Crystal & Space group & System & experiment & Method & Result \\
\hline
φ-AgIn$_{2}$ & - & pressure: 1 GPa & AgIn2 (I4/mcm) at ambient pressure: volume 22.17 Å³/atom (diffraction) & PET-MAD-S 1.6 (machine-learned potential) & volume 22.1 Å³/atom \\
ZrNbS3Te & P3m1 & - & - & HSE & density of states within about 0.2 eV of the Fermi level 0.450 states/eV per atom \\
SrLa2S2H4 & I4/mmm & - & - & SOGGA & computed smallest direct gap 1.449 eV \\
MgB$_{2}$SeS$_{3}$ & Cm & (100)-plane biaxial strain: +2.25% & - & PET-OMat-S+D3(BJ) (machine-learned potential) & lowest optical phonon at the zone centre (negative if imaginary) 86.70 cm⁻¹ \\